PET-MAD-S 1.6 (machine-learned potential) predicts that MoW3GeSi7 in Cm ((001) plane strained biaxially by +2.4%) has a cell volume per atom of 14.0 Å^3/atom.
PBE gives AuInO in P4/mmm (remark: doubtful: it relaxed to a cell whose proportions differ from the given one's by over 8%) a cell volume per atom of 18.4 Å^3/atom.
WC gives Al2GaAs3 in P3m1 a cell volume per atom of 23.3 Å^3/atom.
PBE+U gives V4Gd3NdO16 in C222 a cell volume per atom of 14.5 Å^3/atom.
PET-OMat-S (machine-learned potential) predicts that ordered Ge0.75Sn0.25 in Fm-3m has a cell volume per atom of 21.7 Å^3/atom.
MACE-MPA-0 (machine-learned potential) gives CdPd5As in P4/mmm (uniaxially strained by -1.5% along [001]) a cell volume per atom of 16.5 Å^3/atom.
PBE predicts that LaAsTe in Pnma has a cell volume per atom of 28.8 Å^3/atom. As measured, LaAsTe (Pnma) has a volume of 28.05 Å³/atom (153 K, diffraction).
r2SCAN predicts that hcp scandium has a cell volume per atom of 25.0 Å^3/atom. Experiment gives it a volume of 24.81 Å³/atom (diffraction).